Calculated properties

Cu5Si (space group C2/m) was studied in GGA-PBEsol, where its formation energy equals -0.08 eV/atom. Mn2AlAu (space group P4/mmm) was studied in v2-sregTM, where its magnetic moment equals 1.49 μB/atom. monoclinic RbKMoCl$_4$Br$_2$ (space group C2) (+1.2% uniaxial strain along [001]) was studied in MACE-MPA-0 (machine-learned potential), where its volume equals 32.0 Å³/atom. ScAlO$_3$ perovskite was studied in r²SCAN, where its volume equals 9.3 Å³/atom. In the lab, ScAlO3 (Pnma) shows a volume of 9.30 Å³/atom (283 K, diffraction).